Simulation summary

According to r2SCAN+rVV10, Cu$_2$Si (space group Cmcm) has a calculated band gap of 0.00 eV. According to HSE06, Ca$_3$SiO (space group Imma) has a calculated band gap of 0.58 eV. As measured, Ca3SiO (Imma) has a band gap of 0.87 eV (powder, diffuse reflectance).